Computed values

* SnSb2O7 (P21/c): r2SCAN+rVV10 formation energy from the elements -1.6 eV/atom
* Li5N (Pmmm): r²SCAN formation energy from the elements -0.3 eV/atom
* Ni2BO4 (Pnma): r2SCAN+U formation energy from the elements -1.7 eV/atom
* ZrNiAg2 (Pmmm): r²SCAN formation energy from the elements -0.2 eV/atom
* La2Ge2VN5 (Cmc2_1), ISPIN = 1: r²SCAN formation energy from the elements -0.9 eV/atom
* MgSe (P6_3/mmc), ISPIN = 1: r2SCAN+rVV10 formation energy from the elements -1.4 eV/atom; vs experiment: MgSe (phase not stated): formation enthalpy -65.2 kcal/mol (298 K)
* Cr2SiOSe4 (C2/m): r2SCAN+rVV10 formation energy from the elements -1.1 eV/atom
* Cd3TeO6 (R-3): r2SCAN+rVV10 formation energy from the elements -1.3 eV/atom
* W2O5 (P-3m1): r2SCAN+U formation energy from the elements -2.0 eV/atom; vs experiment: W2O5 (phase not stated): formation enthalpy -1419.2 kJ/mol
* BiCr2I3 (C2/m): r2SCAN+rVV10 formation energy from the elements -0.3 eV/atom
* La3MoO6 (P-1): r²SCAN formation energy from the elements -3.2 eV/atom
* HfWRu (F-43m): r²SCAN formation energy from the elements 0.3 eV/atom
* FeZnGaGe (P2_1/c): r²SCAN formation energy from the elements 0.0 eV/atom
* BaFe2O3(OH)2·9H2O (P-1): r2SCAN+rVV10 formation energy from the elements -1.3 eV/atom
* rosiaite-type MnSb2O6: r²SCAN formation energy from the elements -1.6 eV/atom
* FeO (C2/m): r²SCAN formation energy from the elements -1.3 eV/atom; vs experiment: FeO (Fm-3m): formation enthalpy -272 kJ/mol (powder, tabulated thermochemical value)
* LaMnAsTe (I-4m2): r2SCAN+rVV10 formation energy from the elements -1.3 eV/atom
* WFe3C (P4/mmm): r²SCAN formation energy from the elements 0.1 eV/atom
* Zn3O2(CO3) (Pbam): r2SCAN+rVV10 formation energy from the elements -1.6 eV/atom
* Sr2SbF (P4_2/mmc): r²SCAN formation energy from the elements -2.3 eV/atom
* ScHfFe6 (P-6m2): r²SCAN formation energy from the elements -0.1 eV/atom
* MnTcF6 (P2/c): r2SCAN+U formation energy from the elements -2.7 eV/atom
* Zn3In2O4 (P-3m1), ISPIN = 1: r²SCAN formation energy from the elements -1.4 eV/atom
* GaPO4 (C222_1): r²SCAN formation energy from the elements -2.3 eV/atom; vs experiment: GaPO4 (trigonal, P3121): formation enthalpy -1413 kJ/mol, or -2.441 eV/atom